Calculated properties

At the MACE-MPA-0 (machine-learned potential) level, beryllium telluride (BeTe) in F-43m (-0.75% uniaxial strain parallel to [001]) shows a volume per atom of 23 Å^3/atom.

At the GGA-PBEsol level, GaAlPSb in P-4m2 (at 4.5 GPa) (remark: without LO-TO splitting) shows a maximum zone-center phonon frequency (no LO-TO splitting) of 421 1/cm.

According to GGA-PBEsol, cubic magnesium silicide (+2.4% uniaxial strain parallel to [001]) has a strain energy E_s of 4.088 meV per atom and a uniaxial stress σ (positive in tension) of 2.587 GPa.

At the r2SCAN+D3(BJ)-ATM level, CaYRh2 in Cmmm shows a density of states within about 0.4 eV of the Fermi energy of 0.385 states/eV per atom.

At the r²SCAN level, ordered Hf0.5Ti1.5GaN in P3m1 (same cell size and shape as HfV3Ga2N2) shows a density of states within about 0.2 eV of the Fermi energy of 0.324 states/eV per atom.

According to GGA-PBEsol, ZnHgPb2O6 in R3 has a softest optical mode frequency at q = 0 (negative if unstable) of 51.08 1/cm.

At the LDA (VWN) level, NbNi3 in Pmmn shows a computed electronic band gap of 0.0 eV.

At the r2SCAN+D4 level, AlBNP in Pmm2 (-1% biaxial strain in the (010) plane) shows a density of states within about 0.2 eV of the Fermi energy of 0.143 states/eV per atom, a strain energy E_s of 1.837 meV per atom and an average in-plane normal stress (+ tensile, − compressive) of -2.552 GPa.

According to GFN1-xTB (tight binding), ordered ZrSe0.5S0.5 in Imma (remark: doubtful: it relaxed to a cell whose proportions differ from the given one's by over 8%) has a density of states within about 0.4 eV of the Fermi energy of 3.596 states/eV per atom and a largest normal-mode wavenumber at the simulation cell's Brillouin-zone center of 196.4 1/cm.

According to HSE, Cs4Ba3SrBi4 in I-42m has a ΔE_f of -0.8 eV/atom.

At the HISS level, BaCu2Bi2 in P4/nmm (remark: without LO-TO splitting) shows a maximum zone-center phonon frequency (no LO-TO splitting) of 154 1/cm.

According to r²SCAN, In2GaNAs2 in Imm2 has a density of states within about 0.2 eV of the Fermi energy of 0.066 states/eV per atom.

At the r²SCAN level, RuSn2 in I4/mcm (under biaxial strain of +2% in the (110) plane) shows a density of states within about 0.2 eV of the Fermi energy of 0.590 states/eV per atom, a strain energy E_s of 11.08 meV per atom and an average in-plane normal stress (+ tensile, − compressive) of 4.261 GPa.

At the TPSS level, ordered Ti0.5Hf0.5Si in Pmc2_1 shows a ΔE_f of -0.8 eV/atom.

At the r2SCAN+D3(BJ) level, LiNaSO4 in I-4 shows a softest optical mode frequency at q = 0 (negative if unstable) of 104.5 1/cm, a mean high-frequency relative permittivity of 2.083, a n_∞ (orientational average) of 1.443 and a signed birefringence (n_ε − n_ω) of 0.002. Measurements on LiNaSO4 (trigonal 3m, P31c) find a refractive index of 1.49 (in the basal plane).

According to PET-OMat-S (machine-learned potential), TiRhCu2Al8 in P422 has a G_Hill of 14.71 GPa, an isotropic Young's modulus in the Voigt–Reuss–Hill (VRH) scheme of 42.03 GPa, an elastic stiffness coefficient c11 of 113.8 GPa, an elastic stiffness coefficient c12 of 110.8 GPa, an elastic stiffness coefficient c13 of 74.50 GPa and an elastic stiffness coefficient c33 of 136.5 GPa.

At the r²SCAN level, ThOsH6 in R-3m (at a pressure of 2 GPa) shows a low-frequency dielectric constant of 43.

According to PET-MAD-S 1.6 (machine-learned potential), AgBiF4 in I4_1/amd has an elastic stiffness coefficient c44 of 25.65 GPa, a ν_H of 0.360, an aggregate compressional wave velocity V_P of 4.025 km/s, a S-wave velocity of the polycrystalline material of 1.882 km/s and a Debye temperature derived from elastic moduli of 255.1 K.

According to r²SCAN, CaPbCdO2Cl2 in Cm has a volume per atom of 21 Å^3/atom.

At the r²SCAN level, TaNbTi2C2 in P3m1 shows a density of states within about 0.2 eV of the Fermi energy of 0.926 states/eV per atom, an isotropically averaged Drude plasma energy of 4.077 eV, an ω_p (basal plane) of 4.034 eV, an unscreened plasma frequency along c of 4.162 eV, a ρ_0λ averaged over transport directions of 9.015 10⁻¹⁶ Ω m² and a ρ_0λ within the basal plane of 9.133 10⁻¹⁶ Ω m².

At the r2SCAN+D3(BJ) level, ordered Mg0.4Cd0.6Te in R-3m shows a density of states within about 0.2 eV of the Fermi energy of 0.257 states/eV per atom.

According to r²SCAN, SrYAgSe3 in C2/m has a volume per atom of 26 Å^3/atom.

According to r2SCAN+SOC, LaRhAu2 in I4/mmm has a ΔE_f of -0.6 eV/atom.

At the r2SCAN+rVV10 level, ordered Sn0.25Ge0.75Se in Pm (remark: doubtful) shows an effective mass of electrons of 0.35 m_e.

According to PET-OMAD-S+D3(BJ) (machine-learned potential), MgLa2SnO6 in R-3 (+2.4% uniaxial strain parallel to [0001]) (remark: without LO-TO splitting) has a maximum zone-center phonon frequency (no LO-TO splitting) of 633 1/cm. As measured, unstrained MgLa2SnO6 (P21/c) has a highest zone-centre phonon of 668.6 cm⁻¹ (powder, Raman).

At the HSE level, NaC2N2Br in C2/m (remark: doubtful) shows a reciprocal of the direction-averaged inverse hole effective mass of 1.686 m_e.

At the PET-MAD-S 1.6 (machine-learned potential) level, Cd2HgZnSe3S in Pmm2 (-1.2% biaxial strain in the (001) plane) shows a volume per atom of 26 Å^3/atom.

According to GGA-PBEsol, CsLaTe2O8 in P-3m1 (remark: doubtful: two programs disagree under PBEsol) has a softest optical mode frequency at q = 0 (negative if unstable) of 18.78 1/cm.

At the r2SCAN+D3(BJ) level, HfVI6 in C2/m (+1.5% biaxial strain in the (0001) plane) shows a magnetic moment per atom of 0.0 Bohr magnetons per atom.

According to GGA-PBEsol, Ni5AuPd2 in Cmmm has a ΔH_mix relative to Ni3Pd (I4/mmm) and Au3Pd (I4/mmm) of 53.40 meV per atom, a ν_H of 0.335, an aggregate compressional wave velocity V_P of 5.142 km/s, a S-wave velocity of the polycrystalline material of 2.563 km/s and a Debye temperature derived from elastic moduli of 369.8 K.

According to HSE, aluminium arsenate (AlAsO4) in F-43m has an effective mass of electrons of 0.50 m_e.

At the HSE level, Co3NiGeSi3 in R3 shows a density of states within about 0.2 eV of the Fermi energy of 0.270 states/eV per atom.